compound	space group	system	method	result	experiment
tetragonal lead titanate	#99	-	revPBE	E_form -2.16 eV atom⁻¹	formation enthalpy -1198.7 kJ/mol, or -2.4847 eV/atom (macedonite, 298.15 K)
Li2NaAs	#225	-	DFT (LDA)	calculated band-gap energy 1.02 eV	-
RbFeCl3	P63/mmc	-	DFT (PBEsol)	DOS within ~0.2 eV of E_F 0.990 states/eV per atom; spin polarization around the Fermi energy -100 %; largest local spin magnetic moment μ_spin 3.463 μB	ordered moment 2 μB (for Fe, 1.6 K, neutron powder diffraction)
BST50 (BaSrTi2O6)	#38	at p = 2 GPa	DFT (r2SCAN)	average electron effective mass 0.65 mₑ	-